{"formula": "La2Si", "sg": "I4/mcm", "xc": "PBE", "theoretical band gap [eV]": 0.00}
{"formula": "r-BN", "sg": "R3m", "expt.": "optical gap = 5.95 eV (3-layer polytype, 8 K, micro-photoluminescence)", "xc": "HSE06+D3", "theoretical band gap [eV]": 5.46}
{"formula": "AgInTe4Zn2", "sg": "I-42m", "xc": "r²SCAN", "theoretical band gap [eV]": 1.05}
{"formula": "Cl3Li2Tl", "sg": "Immm", "xc": "r2SCAN+rVV10", "theoretical band gap [eV]": 4.12}
{"formula": "Ga2O6U", "sg": "P-31m", "xc": "HSE06", "theoretical band gap [eV]": 3.17}
{"formula": "CaLa2O6Ti", "sg": "R-3", "xc": "HSE06", "theoretical band gap [eV]": 4.97}
{"formula": "CrB-type AlZr", "sg": "Cmcm", "expt.": "band gap = 0 eV (metallic, no gap)", "xc": "r²SCAN", "theoretical band gap [eV]": 0.00}
{"formula": "CsCaSb", "sg": "P4/nmm", "xc": "HSE06", "theoretical band gap [eV]": 2.35}
{"formula": "Li2CdSe2", "sg": "P-4m2", "xc": "GW (G₀W₀@r2SCAN)", "theoretical band gap [eV]": 3.13}
{"formula": "HMoO5Rb3", "sg": "C2", "xc": "r²SCAN", "theoretical band gap [eV]": 3.52}
{"formula": "NaMgIrH6", "sg": "F-43m", "xc": "HSE06", "theoretical band gap [eV]": 4.70}
{"formula": "Ba3Er2O5Te", "sg": "P4/mmm", "xc": "r²SCAN", "remark": "4f levels left out", "theoretical band gap [eV]": 2.59}
{"formula": "Br6Ga3Y", "sg": "R3", "xc": "HSE06", "theoretical band gap [eV]": 3.72}
{"formula": "B2Co2Y", "sg": "I4/mmm", "xc": "PBE", "theoretical band gap [eV]": 0.00}
{"formula": "BaIr3P2", "sg": "P6/mmm", "xc": "r²SCAN", "theoretical band gap [eV]": 0.00}
{"formula": "As2SZn2", "sg": "P2221", "xc": "HSE06", "theoretical band gap [eV]": 1.61}
{"formula": "Ca2N2Zn", "sg": "I4/mmm", "expt.": "optical gap = 1.6 eV (roughly, an indirect gap, at 300 K, by diffuse reflectance, on a polycrystal)", "xc": "r²SCAN", "theoretical band gap [eV]": 1.01}
{"formula": "F2Na5O6Sc3", "sg": "R-3m", "xc": "GW (G₀W₀@r2SCAN)", "theoretical band gap [eV]": 7.15}
{"formula": "pyrite FeS2", "xc": "r2SCAN+rVV10", "theoretical band gap [eV]": 0.86}
{"formula": "BrF3Th", "sg": "Pnma", "xc": "HSE06", "theoretical band gap [eV]": 5.09}
{"formula": "Cl4K2Pd", "sg": "P4/mmm", "expt.": "optical gap = 1.83 eV (single crystal, 8 K, optical absorption)", "xc": "HSE06", "theoretical band gap [eV]": 3.09}
{"formula": "Cd2Br3Cl", "sg": "R-3m", "xc": "HSE06", "theoretical band gap [eV]": 4.09}
{"formula": "Ir2NaPa", "sg": "Fm-3m", "xc": "r²SCAN", "theoretical band gap [eV]": 0.00}
{"formula": "O5SeTi", "sg": "P4/n", "xc": "HSE06", "theoretical band gap [eV]": 4.51}
{"formula": "AsHO2", "sg": "Iba2", "xc": "DD-r2SCANH with spin-orbit coupling", "theoretical band gap [eV]": 6.53}
{"formula": "Pr3ZnPO4", "sg": "R-3m", "xc": "HSE06", "remark": "4f levels left out", "theoretical band gap [eV]": 2.44}
{"formula": "AlF5Hg", "sg": "C2/c", "xc": "DD-r2SCANH with spin-orbit coupling", "theoretical band gap [eV]": 7.90}
{"formula": "BiBr4Cl2Sb", "sg": "C2", "xc": "DD-r2SCANH with spin-orbit coupling", "theoretical band gap [eV]": 3.19}
{"formula": "Cu3I2Cl", "sg": "P-3m1", "xc": "HSE06", "theoretical band gap [eV]": 2.36}
{"formula": "BiF6Tl", "sg": "R-3", "xc": "r2SCAN+rVV10", "theoretical band gap [eV]": 2.19}
{"formula": "Cs2S4Zn3", "sg": "Ibam", "xc": "r²SCAN", "theoretical band gap [eV]": 3.45}
{"formula": "HMoO4Rb3", "sg": "I4/mcm", "xc": "HSE06", "theoretical band gap [eV]": 2.96}